Formula; Symmetry; System; Method; Remark; Electron affinity (EA) [eV]; observed
BiSb3Te6; Cm; 2D sheet, number of layers: 2; PBEsol+D3; -; 4.33; -
LiSbSe2; -; 2D sheet, with +1% equibiaxial strain applied in the sheet plane; PBE+D3; -; 4.73; -
β-GaAlO3; C2/m; (100) surface, 17.7 Å film; HSE06@PBE; -; 3.43; -
TlAs; F-43m; (110) surface, 9.0 Å thick; DFT (PBEsol); -; 4.34; -
BeZnO2; P3m1; (11-20) surface, 5.9 Å thick; HSE06@PBE; -; 3.29; -
Sn2Ge3SeTe4; Cm; (010) surface, 4.2 Å film; DFT (PBE); doubtful: the k-mesh, or the interpolation on it, may be too coarse; 3.87; -
ilmenite-type MgGeO3; -; (0001) surface, 9.2 Å thick; DFT (PBEsol); -; 2.01; -
α-GeSe; -; 2D sheet, number of layers: 2; PW91; -; 3.55; GeSe (Pnma): electron affinity = 4.27 eV (ionisation energy less the band gap)
alpha-PbO2-type SnO2; Pbcn; (100) surface, 9.5 Å film; HSE06@PBE; -; 6.53; SnO2 (P42/mnm): electron affinity = 4.8 eV
alpha-cristobalite SiO2; P41212; (001) surface, 5.3 Å thick; DFT (PBEsol); -; 4.26; SiO2 (amorphous): electron affinity = 0.9 eV (300 K, approximate)
ordered Cd0.5Zn0.5S; P63mc; (10-10) surface, 6.9 Å thick; DFT (PBE); -; 4.32; -
Ta2O5; Pmmn; (010) surface, 19.5 Å thick; revPBE; -; 4.42; Ta2O5 (phase not stated): electron affinity = 3.3 eV
ZrO2; Pnma; (010) surface, 6.8 Å thick; DFT (PBEsol); -; 2.27; ZrO2 (phase not stated): electron affinity = 2.5 eV
GaAlN2; Pmn21; (100) surface, 4.8 Å film; revPBE+D3(BJ); -; 3.70; -
Au2O3; Fdd2; (010) surface, 12.8 Å film; DFT (PBEsol); -; 6.32; -
In2AlSb3; I-4m2; (100) surface, 6.9 Å thick; DFT (PBE); -; 4.48; -
MoO3-II; -; 2D sheet, number of layers: 2; DFT-LDA; -; 7.13; MoO3 (Pnma): electron affinity = 6.4 eV
hexagonal antiperovskite Ba3NSb; P63/mmc; (11-20) surface, 15.2 Å film; DFT (PBE); -; 1.93; -
scheelite-type CaZnF4; -; (001) surface, 8.2 Å thick; DFT-LDA; -; 3.15; -
ordered In0.5Ga0.5Se; -; neutral Se vacancy (VSe) (next to 3 Ga) in a sheet, calculated in a cell of 48 atoms; DFT (PBEsol); -; 4.17; -
rock-salt PbSe; Fm-3m; (001) surface, 15.5 Å film; optB88-vdW; -; 3.91; PbSe (Fm-3m): electron affinity = 4.2 eV
BiSbS3; Cm; 2D sheet, number of layers: 2; PBE+D4; doubtful; 5.28; -
Ga3AlN4; P3m1; (11-20) surface, 7.9 Å film; DFT (PBEsol); -; 3.89; -
ZnO; -; (10-10) film, about 11 Å thick; optB88-vdW; -; 4.96; -
thortveitite-type Cd2As2O7; -; (110) surface, 5.5 Å thick; r2SCAN+rVV10; -; 5.20; -
HfO2; P42/nmc; (100) surface, 5.3 Å thick; LAK; -; 2.00; HfO2 (phase not stated): electron affinity = 2.5 eV
Cs2TiPCl; P-6m2; (11-20) surface, 6.4 Å thick; HSE06 hybrid DFT; doubtful: this k-mesh is coarse for a metal; 2.04; -
In2GaP3; Imm2; (100) surface, 6.1 Å thick; DFT (PBE); -; 4.73; -
ordered Mg0.5Cd0.5Se; P3m1; (11-20) surface, 8.6 Å thick; PBE+D3; -; 3.95; -
Si; C2/m; (100) surface, H-passivated thin film, t = 10.4 Å; DFT (PBE); -; 3.72; -
LaSi2TaO8; I-4m2; (100) surface, 3.5 Å thick; DFT (PBE); -; 4.92; -
ZrSSe; P3m1; 2D sheet, number of layers: 2; HSE06@PBE; doubtful; 4.82; -